β-trisilicon tetranitride, biaxial ε∥ = +0.5%, (0001) plane by DFT (r2SCAN) => mean atomic volume 10.5 Å^3/atom; vs lab value: unstrained Si3N4 (P63/m): volume = 10.42 Å³/atom (diffraction)
potassium lanthanum sulfide (R-3m, rhombohedral), uniaxially strained by +3% along [1-100], zero transverse strain by DFT-PBEsol => lowest optical phonon frequency at Γ (imaginary shown as negative) 84.96 cm^-1, mean clamped-ion dielectric constant 4.798, zero-frequency electronic refractive index (directional average) 2.190
cubic ReO3 (Pm-3m), +1% uniaxial strain along [111] by DFT (r2SCAN) => a-axis length 3.750 Å, mass density 7.375 g/cm³, average nearest-neighbour interatomic distance 1.875 Å, shortest Re–neighbor distance in the first coordination shell 1.875 Å, distance from Re to its farthest first-shell neighbor 1.875 Å, avg. transverse strain εT -0.370 %; vs lab value: unstrained ReO3 (Pm-3m): density = 7.43 g/cm³; unstrained ReO3 (cubic, Pm-3m): a = 3.75 Å
Ca2 N3 P1 (Cmc2_1, orthorhombic) by GW (G₀W₀@r2SCAN) => calculated energy gap 3.86 eV
Nb-W compound Nb3W5 (Im-3m, cubic) by DFT (r2SCAN) (remark: without LO-TO splitting) => top zone-centre optical mode 265 cm^-1
NaCuHgSnSSe3 (P1) by DFT-PBEsol => mean atomic volume 26.0 Å^3/atom
Cs2AgAuTe2 (cesium silver gold telluride) (P-6m2, hexagonal) by BEEF-vdW => enthalpy of formation -0.71 eV/atom
TaW2MoAs4 (tantalum tungsten molybdenum arsenide) (Amm2, orthorhombic) by PET-MAD-S 1.6 (machine-learned potential) (remark: without LO-TO splitting) => top zone-centre optical mode 277 cm^-1